According to LDA, a two-dimensional crystal of WS<sub>3</sub> in P4/ncc (1 layer) has an electron affinity χ of 4.80 eV.
According to PBE, the (11-20) surface plane of Hg<sub>2</sub>Zn<sub>2</sub>S<sub>3</sub>Se in P3m1 (10.2 Å film) has an electron affinity χ of 4.55 eV.
According to PBEsol, the (010) surface of In2AlAsSb2 in Imm2 (19.8 Å film) has an electron affinity χ of 4.31 eV.
At the PBEsol level, the (1 1 0) surface plane of anatase (TiO<sub>2</sub>) (4.0 Å film) shows an electron affinity χ of 4.12 eV. Experiment gives TiO2 (anatase, I41/amd) an electron affinity of 4.1 eV (conduction band minimum relative to vacuum).
At the PBE level, a sheet of Sb2Te3 shows an electron affinity χ of 4.37 eV.
At the revPBE level, the (0 1 0) surface plane of Ta<sub>2</sub>O<sub>5</sub> in Cmmm (13.1 Å film) shows an electron affinity χ of 4.35 eV. In the lab, Ta2O5 (phase not stated) shows an electron affinity of 3.3 eV.
At the PBE0@PBE level, a two-dimensional crystal of In<sub>2</sub>Ga<sub>2</sub>SSe<sub>3</sub> in Cm (2 layers) (remark: doubtful) shows an electron affinity χ of 3.76 eV.
According to PBE+D3(BJ), the (0 0 1) surface plane of rock-salt KCl (12.5 Å film) has an electron affinity χ of 1.17 eV. Experiment gives KCl (Fm-3m) an electron affinity of 0.6 eV (published photoelectric threshold minus luminescence-excitation gap).
At the r2SCAN level, the (001) surface of GeSiO4 in P21/c (9.4 Å film) shows an electron affinity χ of 4.30 eV.
At the LDA level, the (1 1 0) surface plane of NaCl-type SrSe (6.6 Å film) shows an electron affinity χ of 3.01 eV. When SrSe (Fm-3m) is measured, the electron affinity is 1.77 eV (temperature dependence of conductivity and thermionic emission).
According to PBE, the (1 1 0) surface plane of thortveitite (Sc<sub>2</sub>Si<sub>2</sub>O<sub>7</sub>) (15.2 Å film) has an electron affinity χ of 3.25 eV.
According to HSE06@PBE, a sheet of Ge4SSeTe2 in Pm (1 layer) (remark: doubtful) has an electron affinity χ of 3.57 eV.